compound  space group  case  measured  theory  remark  theoretical E_gap [eV]
SrCl4  No. 2  -  -  DFT (r2SCAN)  -  3.13
Sr6Te2SeI6  No. 12  -  -  r2SCAN+D3(BJ)  -  3.21
sodium carbide  No. 71  (010) surface plane, 10.8 Å thick film  -  DFT (PBEsol)  -  3.14
AgCd2AlS4  No. 40  -  -  DFT (PBEsol)  -  0.84
Zr8C3N2  No. 12  (110) surface plane, 16.7 Å thick film  -  HISS  -  0.00
Nb2TiC3  No. 12  -  -  hybrid DFT (HSE06)  -  0.00
CdZnS2  No. 26  (010) surface plane, 13.8 Å thick film  -  GW (G0W0@PBEsol)  -  3.03
MnPt2Zn8  No. 71  (010) surface plane, 10.5 Å thick film  -  HISS  not the ground state  0.00
Ta2W4Mo  No. 8  (010) surface plane, 11.2 Å thick film  -  hybrid DFT (HSE06)  -  0.00
Zn5Se3Te2  No. 160  (11-20) surface plane, 8.2 Å thick film  -  hybrid DFT (HSE06)  -  2.64
HfGe  No. 225  -  HfGe (Pnma): band gap 0 eV (metallic, no gap)  hybrid DFT (HSE06)  -  0.00
Sn2MgO3  Pmn21  -  -  hybrid DFT (HSE06)  -  2.02
TiMnCoGe  F-43m  (110) surface, 6.1 Å film  -  rev-vdW-DF2  -  0.00
Cu2O  Pn-3m  (311) surface, 7.6 Å film  bulk Cu2O (cuprite, Pn-3m): band gap 2.17 eV  hybrid DFT (HSE06)  -  0.73
Hf6Fe5Co  No. 71  (001) surface plane, 13.2 Å thick film  -  DFT (r2SCAN)  -  0.00
K2NiCl5  I4mm  -  -  PBEsol+DMFT  -  0.26